Simulation summary

[HSE06] ZnNiGe2O6 (P21/c): computed band gap = 3.77 eV
[r2SCAN] In₂Zr₄CO (No. 164): states at the Fermi level per eV per atom of its element (Zr 4d) = 0.74, states at the Fermi level per eV per atom of its element (In 5s) = 0.025, states at the Fermi level per eV per atom of its element (In 5p) = 0.21, states at the Fermi level per eV per atom of its element (C 2p) = 0.045, states at the Fermi level per eV per atom of its element (O 2p) = 0.23
[r2SCAN] TaNbC (Pnma): colour CIELAB (L*) = 77, colour CIELAB (a*) = 1, colour CIELAB (b*) = 2, colour CIELAB (C*) = 2
[r2SCAN] Rh₃Sc₂Si (No. 166): field gradient Vzz (Si) = -3.92 ×10²¹ V/m², field gradient's asymmetry (Si) = 0.00
[r2SCAN] Y2PtCu3Ge4 (P-4m2): absorption of a small sphere in water (400 to 700 nm) = 17 μm²/μm³, absorption of a small sphere in water (700 to 1350 nm) = 6.0 μm²/μm³
[r2SCAN+U+rVV10] Ti₃BrCl₇ (No. 1): field gradient Vzz (Br) = 2.54 ×10²¹ V/m², field gradient's asymmetry (Br) = 0.19, quadrupole coupling size (Br) = 18.9 MHz, highest NQR line (Br) = 9.52 MHz
[r2SCAN] Sn₃U (No. 221): volume = 25.5 Å³/atom [lab value: volume = 24.38 Å³/atom (diffraction)]
[r2SCAN] Ga₃LaBaO₇ (No. 35): elastic constant (C11) = 202 GPa, elastic constant (C12) = 73.4 GPa, elastic constant (C13) = 75.9 GPa, elastic constant (C22) = 169 GPa, elastic constant (C23) = 61.3 GPa, elastic constant (C33) = 163 GPa